When WMoO6 (R3m) (at 6 GPa) is calculated with revPBE0, the lowest zone-centre optic mode frequency (negative when imaginary) is -83.79 cm-1.
We ran r²SCAN on trigonal BaSbAsO6 (P312, #149) (at 16 GPa) and found that its cell volume per atom is 13.0 A^3/atom.
We ran GGA-PBEsol on orthorhombic Sn4PbS2Se3 (Imm2, #44) (remark: without LO-TO splitting) and found that its highest phonon wavenumber at q = 0 (without LO–TO splitting) is 192 cm-1.
We ran GGA-PBEsol on Sr4Zr3PbO12 (P-1) and found that its bulk modulus K is 150 GPa.
When monoclinic Pb4GeSn3 (Cm, #8) is calculated with DFT-LDA (remark: without LO-TO splitting), the highest phonon wavenumber at q = 0 (without LO–TO splitting) is 192 cm-1.
Experimentally, ZnO (P63mc) has a volume of 11.90 Å³/atom (298 K, diffraction). We ran PET-MAD-S 1.6 (machine-learned potential) on tetragonal ZnO (I4/m, #87) and found that its cell volume per atom is 14.0 A^3/atom.
When ThCr2Si2-type LaNi2As2 is calculated with HSEsol (remark: without LO-TO splitting), the highest phonon wavenumber at q = 0 (without LO–TO splitting) is 247 cm-1.
When monoclinic AgPt7Ge2 (Cm, #8) is calculated with GGA-PBEsol, the bulk modulus K is 210 GPa.
When Hf3ZrCN3 (Pm-3m) (-0.8% biaxial strain in the (110) plane) is calculated with GGA-PBEsol (remark: without LO-TO splitting), the highest phonon wavenumber at q = 0 (without LO–TO splitting) is 596 cm-1.
We ran GGA-PBEsol on monoclinic Ga2B2As2PSb (P2, #3) and found that its lowest zone-centre optic mode frequency (negative when imaginary) is 88.11 cm-1.
We ran r2SCAN+rVV10 on BaNiBiO6 (P312) and found that its E_form is -1.32 eV per atom.
We ran r2SCAN+SOC on NbMoW10 (P-1) (remark: doubtful: it includes the strain energy of another functional's geometry) and found that its E_form is -0.02 eV per atom.
When orthorhombic BaSrMgAs2 (Cmc21, #36) (at 1 GPa) is calculated with GGA-PBEsol (remark: doubtful), the ε(0) is 16.5.
When orthorhombic YBiOS2 (Ima2, #46) is calculated with GGA-PBEsol, the cell volume per atom is 20.0 A^3/atom.
When tetragonal Ta3VW4 (P4/mmm, #123) is calculated with DFT-LDA, the E_form is -0.08 eV per atom.
We ran GGA-PBEsol on tetragonal MgHfZrAg (P4mm, #99) and found that its Debye temperature ΘD from the average sound velocity is 269.9 K.
We ran HSE on CsTlTaSI5 (Imm2) and found that its E_form is -0.98 eV per atom.
We ran GW (G₀W₀@PBE) on rhombohedral Pb4CdS5 (R-3m, #166) (on the lattice of Pb4CdSe5) and found that its computed band gap Eg is 0.99 eV.
When cubic K3TlBr4 (Pm-3m, #221) is calculated with r²SCAN, the cell volume per atom is 36.4 A^3/atom.
When In5N2P2Sb (R3m) is calculated with r²SCAN, the E_form is 0.02 eV per atom.
When rhombohedral In3Al2P4Sb (R3m, #160) (+3% biaxial strain in the (0001) plane) is calculated with r2SCAN+rVV10, the E_strained − E_unstrained is 19.14 meV per atom and the average of the two in-plane principal stresses (tension taken as positive) is 3.918 GPa.
We ran PET-OMat-S (machine-learned potential) on monoclinic Li2MgThTe4 (P2/m, #10) and found that its E_form is -1.03 eV per atom.
We ran r²SCAN on monoclinic wolframite-type CuWO4 (P2/c) (remark: not the ground state) and found that its lowest zone-centre optic mode frequency (negative when imaginary) is 98.37 cm-1.
We ran GGA-PBEsol on tetragonal YScO2S (P4mm, #99) and found that its lowest zone-centre optic mode frequency (negative when imaginary) is 146.4 cm-1, its average electronic part of the relative permittivity is 5.030, its polarization-averaged long-wavelength refractive index is 2.243 and its ne − no is -0.026.